Calculations on NbScSi2 [Pmc21] with PW91 yield a density of states within about 0.2 eV of the Fermi level of 0.265 states/eV per atom.

Calculations on NbTa3C4 [P-6m2] with LAK (remark: doubtful) yield a density of states within about 0.2 eV of the Fermi level of 0.447 states/eV per atom.

With GGA-PBEsol, we obtain for Pd5Pt3 [Cmm2] a density of states within about 0.2 eV of the Fermi level of 1.955 states/eV per atom.

With LDA, we obtain for AlInB2Sb4 [P222] a density of states within about 0.2 eV of the Fermi level of 0.388 states/eV per atom.

Calculations on GaSc2P3 [P-6m2] with MS2 yield a density of states within about 0.2 eV of the Fermi level of 0.204 states/eV per atom.

Calculations on NiPt [R-3m] with r²SCAN yield a density of states within about 0.2 eV of the Fermi level of 0.681 states/eV per atom, a mean Fermi velocity of 5.222 10⁵ m/s, a spin polarisation near the Fermi level of -49.41 % and a largest spin moment on one atom of 0.984 μB. Experiment gives Ni0.5Pt0.5 (alloy, Fm-3m) an ordered moment of 0.28 μB (for Ni, magnetic diffuse neutron scattering).

With GGA-PBE, we obtain for Ta3Nb2C5 [C2/m] (+2.4% biaxial strain in the (001) plane) a density of states within about 0.2 eV of the Fermi level of 0.346 states/eV per atom, an energy relative to the unstrained cell of 25.90 meV/atom and a mean in-plane stress, positive in tension of 14.79 GPa.

Calculations on RePtSe4 [P3m1] (pressure: 4.5 GPa) with rev-vdW-DF2 yield a density of states within about 0.2 eV of the Fermi level of 0.577 states/eV per atom, a spin polarisation near the Fermi level of 72.69 % and a largest spin moment on one atom of 0.822 μB.

Calculations on Ti3CN2 [P-3m1] (shear strain of +3% between the [0001] and [11-20] directions) with GGA-PBE yield a density of states within about 0.2 eV of the Fermi level of 0.390 states/eV per atom, an energy relative to the unstrained cell of 5.506 meV/atom and a shear stress of 5.990 GPa.

With PBE+D3(BJ), we obtain for SnCoH3 [Cmcm] a density of states within about 0.2 eV of the Fermi level of 0.394 states/eV per atom.

Calculations on SnAlSr [P-6m2] with GGA-PBEsol yield a density of states within about 0.2 eV of the Fermi level of 0.382 states/eV per atom, a mean Fermi velocity of 6.544 10⁵ m/s, a shear modulus (Hill average) of 30.04 GPa, a Young's modulus (Hill average) of 73.11 GPa, an elastic constant C11 of 103.4 GPa and an elastic constant C12 of 43.41 GPa.

With optB86b-vdW, we obtain for AlGaSc2 [Cmmm] (under biaxial strain of +2.4% in the (100) plane) a density of states within about 0.2 eV of the Fermi level of 0.698 states/eV per atom and a mean Fermi velocity of 3.015 10⁵ m/s.

With vdW-DF-cx, we obtain for TiHf2Se6 [P-3m1] a density of states within about 0.2 eV of the Fermi level of 0.130 states/eV per atom.

With LDA (VWN), we obtain for ZnEuSi [Immm] (under biaxial strain of +1.6% in the (100) plane) a density of states within about 0.2 eV of the Fermi level of 1.313 states/eV per atom, a spin polarisation near the Fermi level of 86.07 % and a largest spin moment on one atom of 6.658 μB.

Calculations on InNdBa2 [Fm-3m] with r²SCAN yield a density of states within about 0.2 eV of the Fermi level of 2.007 states/eV per atom, a mean Fermi velocity of 1.181 10⁵ m/s, a spin polarisation near the Fermi level of 77.47 % and a largest spin moment on one atom of 3.383 μB.

With revTPSS, we obtain for TaWS2Se2 [P-6m2] a density of states within about 0.2 eV of the Fermi level of 0.455 states/eV per atom.

With WC, we obtain for VNb [Pm-3m] a density of states within about 0.2 eV of the Fermi level of 1.787 states/eV per atom and a mean Fermi velocity of 4.183 10⁵ m/s.

Calculations on Ta4Si3Ge [Pmmm] with GGA-PBEsol yield a density of states within about 0.2 eV of the Fermi level of 0.432 states/eV per atom.

With GGA-PBEsol, we obtain for Ni2Pd2GeSi3 [Pm] (under biaxial strain of +1.5% in the (010) plane) a density of states within about 0.2 eV of the Fermi level of 0.282 states/eV per atom, an energy relative to the unstrained cell of 2.528 meV/atom and a mean in-plane stress, positive in tension of 1.291 GPa.

Calculations on Ga2NSb [P3m1] with RPBE yield a density of states within about 0.2 eV of the Fermi level of 0.345 states/eV per atom.

With GGA-PBE, we obtain for Ti3Nb2C2N3 [R3m] (+1.5% biaxial strain in the (0001) plane) a density of states within about 0.2 eV of the Fermi level of 0.404 states/eV per atom, an energy relative to the unstrained cell of 6.878 meV/atom and a mean in-plane stress, positive in tension of 7.321 GPa.

With LAK, we obtain for TiHf2C3 [Immm] (in the unit cell of Hf2ZrC3) a density of states within about 0.2 eV of the Fermi level of 0.117 states/eV per atom.

With revPBE, we obtain for CuInO [Cmme] (remark: doubtful: it relaxed to a cell whose proportions differ from the given one's by over 8%) a density of states within about 0.2 eV of the Fermi level of 0.078 states/eV per atom.

Calculations on GaCa2Ge [Amm2] with GGA-PBEsol yield a density of states within about 0.2 eV of the Fermi level of 0.309 states/eV per atom and a mean Fermi velocity of 4.263 10⁵ m/s.

Calculations on CoPdOSe [R3m] (-1.5% axial strain in the [0001] direction) with r²SCAN yield a density of states within about 0.2 eV of the Fermi level of 0.388 states/eV per atom and a mean Fermi velocity of 3.097 10⁵ m/s.

With GGA-PBEsol, we obtain for SnNiMn5Ge [Amm2] a density of states within about 0.2 eV of the Fermi level of 0.879 states/eV per atom, a spin polarisation near the Fermi level of 9.71 % and a largest spin moment on one atom of 1.964 μB.

Calculations on Mo3TiN4 [P-6m2] with GGA-PBE yield a density of states within about 0.2 eV of the Fermi level of 0.446 states/eV per atom.

With r²SCAN, we obtain for ReSeTe [P-6m2] a density of states within about 0.2 eV of the Fermi level of 0.656 states/eV per atom, a spin polarisation near the Fermi level of 41.51 % and a largest spin moment on one atom of 0.813 μB.

With LDA+U, we obtain for VLiO2 [P4/mmm] (remark: not the ground state) a density of states within about 0.2 eV of the Fermi level of 0.261 states/eV per atom, a mean Fermi velocity of 3.762 10⁵ m/s, a spin polarisation near the Fermi level of 99.93 % and a largest spin moment on one atom of 1.900 μB.

Calculations on MoTiS2Te2 [P-6m2] with r2SCAN+rVV10 yield a density of states within about 0.2 eV of the Fermi level of 0.616 states/eV per atom, a spin polarisation near the Fermi level of 40.31 % and a largest spin moment on one atom of 0.222 μB.

Calculations on CoBC [P-6m2] (pressure: 3 GPa) with GGA-PBEsol yield a density of states within about 0.2 eV of the Fermi level of 1.022 states/eV per atom, a mean Fermi velocity of 1.934 10⁵ m/s, a spin polarisation near the Fermi level of -85.91 % and a largest spin moment on one atom of 1.526 μB.

Calculations on PtOTe [P3m1] with rev-vdW-DF2 yield a density of states within about 0.2 eV of the Fermi level of 0.096 states/eV per atom.